{"formula": "Cs2ZnO2", "sg": "I4/mmm", "xc": "r²SCAN", "average κ_L at room temperature [W/(m·K)]": 1.112, "basal-plane (⊥ c) lattice thermal conductivity at room temperature [W/(m·K)]": 1.003, "lattice contribution to the c-axis thermal conductivity at room temperature [W/(m·K)]": 1.331, "directionally averaged lattice thermal conductivity at room temperature without isotope scattering [W/(m·K)]": 1.113}
{"formula": "FeAl", "sg": "Imma", "experimental value": "FeAl (Pm-3m): volume 12.32 Å³/atom (diffraction)", "xc": "PET-OMat-S (machine-learned potential)", "volume [Å³/atom]": 12}
{"formula": "SrBiS2Cl", "sg": "C2/m", "xc": "r2SCAN+D4", "m_e* [m_e]": 0.40}
{"formula": "SrClBr", "sg": "R-3m", "case": "+0.5% biaxial strain in the (11-20) plane", "xc": "HLE17", "calculated bandgap energy [eV]": 6.2}
{"formula": "Rb2TiCl2Br4", "sg": "C2/m", "xc": "LAK", "calculated smallest valence-to-conduction band gap at the same k-point [eV]": 2.037}
{"formula": "GaAl2As3", "sg": "P3m1", "case": "+2.4% biaxial strain in the (11-20) plane", "xc": "PBEsol", "remark": "without LO-TO splitting", "highest optical phonon frequency at Γ [cm-1]": 352}
{"formula": "AuCuHgSiS4", "sg": "I-4", "xc": "PBEsol", "remark": "without LO-TO splitting", "highest optical phonon frequency at Γ [cm-1]": 478}
{"formula": "SiC", "sg": "P4_2/mnm", "case": "+1.6% biaxial strain in the (001) plane, other dimensions held", "xc": "GFN1-xTB (tight binding)", "E_strain [meV per atom]": 8.094, "direction-averaged in-plane stress σ_ip (positive for tension) [GPa]": 6.633}